Calculated properties

1. orthorhombic LiAuO2 (space group #53): hybrid DFT (HSE06) formation energy -0.85 eV per atom
2. orthorhombic Re2NiOs (space group #40): DFT (r2SCAN) magnetic moment 0.00 μB per atom
3. monoclinic Ca2MnTeO6 (space group #14): hybrid DFT (HSE06) computed band gap 3.18 eV
4. orthorhombic LaYO3 (space group Pnma): hybrid DFT (HSE06) computed least direct gap 6.34 eV
5. monoclinic Ge5As4 (space group #12): DFT (r2SCAN) volume 26.3 Å³ per atom
6. hexagonal Ra2MgMoO6 (space group #186): DFT (r2SCAN) formation energy -2.77 eV per atom
7. TlAlTe2 (space group I4/mcm): HSEsol magnetic moment 0.00 μB per atom
8. LaOBr (space group R-3m): vdW-DF3-opt2 computed band gap 3.44 eV; vs experiment: LaOBr (P4/nmm): optical gap = 5.35 eV (powder, diffuse reflectance edge)
9. orthorhombic WMnSi (space group #63): DFT (r2SCAN) formation energy -0.26 eV per atom
10. ScFe4Be8 (space group I4/mmm): DFT (r2SCAN) magnetic moment 0.00 μB per atom
11. monoclinic Hf2TiO6 (space group #14): DFT (r2SCAN) electronic permittivity by r2SCAN 5.14
12. tetragonal K2CuNiF6 (space group #139): r2SCAN+U largest atomic moment 1.70 μB, magnetisation 0.00 T
13. cubic RbNaSiF6 (space group #216): PBEsol, fully quasi-harmonic mean linear thermal expansion at 300 K in the full quasi-harmonic approximation by PBEsol 45.2 10⁻⁶/K
14. orthorhombic Ca2TiF6 (space group #71): hybrid DFT (HSE06) computed least direct gap 3.35 eV
15. tetragonal strontium ferromolybdate (space group #87): DFT (r2SCAN) volume 12.2 Å³ per atom; vs experiment: Sr2FeMoO6 (I4/mmm): volume = 12.28 Å³/atom (diffraction)
16. tetragonal CsMn2PO (space group #107): r2SCAN+rVV10 magnetic moment 0.00 μB per atom
17. orthorhombic TlCo4S4 (space group #65): DFT (r2SCAN) volume 19.9 Å³ per atom
18. Li2CoI4 (space group I-42m): r2SCAN+U+rVV10 largest atomic moment 2.61 μB, magnetisation 0.00 T, lead of parallel spins over the best other order -1 meV per magnetic atom
19. BaSr2Br6 (space group P-31m): hybrid DFT (HSE06) computed band gap 5.72 eV
20. tetragonal RuVO4 (space group #109): a test of r2SCAN+U's magnetic order (no splitting calculated) mean altermagnetic splitting in HSE06 0.000 eV
21. monoclinic LMP (LiMnPO4) (space group #9): r2SCAN+U density 2.96 g/cm³; vs experiment: LiMnPO4 (lithiophilite, Pnma): density = 3.34 g/cm³
22. orthorhombic Sr2CrRuO6 (space group #36): r2SCAN+U formation energy -2.44 eV per atom
23. triclinic LiMn(CO3)2 (space group #2): r2SCAN+U formation energy -1.83 eV per atom
24. rhombohedral rubidium iodate (RbIO3) (space group #160): r2SCAN+rVV10 shear modulus 20 GPa, Young's modulus 49 GPa